Computed values

ordered Sn0.25Si0.25Ge0.5 (Cm), +2% biaxial strain parallel to (001); PET-OMat-S (machine-learned potential); atomic volume 26.3 Å3/atom
NiI2 (R-3m), at 3 GPa; rev-vdW-DF2; average DOS within approximately ±0.2 eV of the Fermi level 0.816 states/eV per atom; mean magnitude of the group velocity on the Fermi surface 2.641 10⁵ m/s; DOS spin polarization near EF 6.00 %; maximum spin magnetic moment on a single atom 1.017 Bohr magnetons [lab value: NiI2 (R-3m) at ambient pressure: ordered moment 1.6 μB (for Ni, 4.2 K, neutron diffraction)]
FeB-type TiSi (Pnma), -1.2% uniaxial strain along [100]; DFT (LDA); average DOS within approximately ±0.2 eV of the Fermi level 0.290 states/eV per atom; energy relative to the unstrained structure 1.268 meV per atom; applied uniaxial stress (σ > 0 for tension) -2.261 GPa
6H-ZnS (P63mc), started as P63mc (form 2); PBE+D4 (remark: doubtful: it includes the strain energy of another functional's geometry); E_f -0.94 eV atom⁻¹ [lab value: ZnS (cubic, F-43m): formation enthalpy -205.2 kJ/mol, or -1.063 eV/atom (298 K)]
PbNiCl4 (C2/m), -1.5% biaxial strain parallel to (100); rev-vdW-DF2; maximum spin magnetic moment on a single atom 1.439 Bohr magnetons; energy relative to the unstrained structure 2.789 meV per atom; direction-averaged in-plane stress σip (positive for tension) -1.113 GPa
AgCuS (copper silver sulfide) (Cmcm), at a pressure of 5 GPa; DFT (LDA); computed band gap 0.29 eV [lab value: AgCuS (room-temperature orthorhombic (beta), Cmc21) at ambient pressure: band gap 0.9 eV (optical diffuse reflectance)]
In2GaP3 (Cm); LAK; hole eff. mass (directional harmonic avg.) 0.250 m_0
HfZrN (Cmmm), +1% uniaxial deformation along [010]; vdW-DF-cx; average DOS within approximately ±0.2 eV of the Fermi level 0.472 states/eV per atom; energy relative to the unstrained structure 1.393 meV per atom; applied uniaxial stress (σ > 0 for tension) 2.937 GPa
Ga2Al2GeO8 (C2/m); PET-OMAD-S (machine-learned potential); atomic volume 10.3 Å3/atom
ordered SnS1.25Se0.75 (R3m); DFT-r2SCAN; hole eff. mass (directional harmonic avg.) 0.718 m_0
BAlNP (R3m), (0001)-plane biaxial strain: +2%, cell clamped out of plane; DFT-PBEsol; static relative permittivity 10.1
B-alpha cesium tin triiodide, -1.6% uniaxial deformation along [001]; r2SCAN+SOC; atomic volume 48.1 Å3/atom [lab value: unstrained CsSnI3 (Pnma): volume 43.59 Å³/atom (300 K, diffraction)]
MgSO4 (magnesium sulphate) (Cmcm), -2.25% uniaxial deformation along [010]; DFT-PBEsol (remark: doubtful); hole eff. mass (directional harmonic avg.) 2.042 m_0
YCrGe3 (P63/mmc), alternating spin-up and spin-down (0001) planes; optB88-vdW; average DOS within approximately ±0.2 eV of the Fermi level 0.658 states/eV per atom; maximum spin magnetic moment on a single atom 1.262 Bohr magnetons
hcp nickel, (11-20)-plane biaxial strain: -2.4%, cell clamped out of plane; DFT-PBEsol; mean nearest-neighbour distance 2.402 Å; shortest Ni–neighbor distance in the first coordination shell 2.402 Å; longest Ni bond length in the first coordination shell 2.446 Å
A-lanthanum(III) oxide, (0001)-plane biaxial strain: +1%, cell clamped out of plane; PBE+D3(BJ); energy relative to the unstrained structure 3.315 meV per atom; direction-averaged in-plane stress σip (positive for tension) 3.143 GPa
ordered AlSb0.75As0.25 (P3m1); DFT-PBE; elastic stiffness constant C33 111.8 GPa; elastic stiffness constant C44 24.30 GPa
ErFe2RhGe2 (Cmmm); DFT-PBE; lattice constant a 5.142 Å; lattice constant b 9.557 Å; lattice constant c 3.802 Å
AuCu3-type ScIn3, -1.2% uniaxial deformation along [111]; PET-OMat-S (machine-learned potential); lowest optical-branch frequency at the BZ center (negative for an imaginary mode) 84.14 cm⁻¹
Cu2CdSnO4 (P-3m1), +0.8% biaxial strain parallel to (11-20); DFT (LDA) (remark: doubtful: the average over energy may be far from the value at the Fermi level itself, and can even change the other way); average DOS within approximately ±0.2 eV of the Fermi level 0.541 states/eV per atom
LiRu4Co3O12 (Im-3); PBE+U; maximum spin magnetic moment on a single atom 2.360 Bohr magnetons
Rh3PtNi2Al6 (P4mm); PET-OMat-S (machine-learned potential); atomic volume 13.2 Å3/atom
IrSn2 (Fm-3m); PW91; atomic volume 22.5 Å3/atom [lab value: volume 21.22 Å³/atom (diffraction)]
SrPbRu2O6 (Fm-3m); PET-OMat-S (machine-learned potential); longitudinal wave speed cL in a polycrystal 5.459 km/s; transverse sound velocity vt of the polycrystalline aggregate 2.698 km/s; θD from elastic constants 387.4 K